According to DFT (PBEsol), SnGeSi3 in Imm2, No. 44 (remark: doubtful: the gap is so narrow that the bands may be inverted) has a hole effective mass (harmonic mean over directions) of 0.140 m_0. When KBi2 (Fd-3m) is measured, the Debye temperature is 123.4 K (single crystal, calorimetric, low-temperature specific heat). At the MACE-MPA-0 (machine-learned potential) level, KBi2 in Fd-3m shows a polycrystalline longitudinal sound velocity of 2.314 km s⁻¹, a polycrystalline transverse sound velocity of 1.097 km s⁻¹ and a θ_D from elastic constants of 110.5 K. At the DFT (r2SCAN) level, the Ta-Co-Mo-Al compound Ta3Co7MoAl in P3m1, No. 156 (remark: doubtful) shows a N(E) within ~0.4 eV of E_F of 1.020 states/eV per atom, a spin polarization ratio near the Fermi energy of 1.80 % and a largest atomic spin magnetic moment of 1.284 μ_B. At the GFN1-xTB (tight binding) level, In3PAs2 in Imm2, No. 44 shows a volume per atom of 28 Å³ per atom. At the DFT (PBEsol) level, the Ir-Ag-Cu-Al compound Ir2AgCuAl2 in P4mm, No. 99 shows a volume per atom of 14 Å³ per atom. According to TASK, BaGeV2O8 in P-3m1, No. 164 (remark: doubtful) has a CBM effective mass of 2.47 m_0. In experiments on BiOF (P4/nmm) at ambient pressure, the band gap is 3.64 eV. According to hybrid DFT (HSE06), BiOF in R-3m, No. 166 (at 3 GPa) has a calculated minimum vertical band gap of 4.485 eV. According to DFT (r2SCAN), Al2SSe2 in I4_1md, No. 109 (-2.4% uniaxial strain along [110]) has a hole effective mass (harmonic mean over directions) of 0.670 m_0, a strain energy of 0.669 meV atom⁻¹ and a tension-positive uniaxial stress of -0.304 GPa.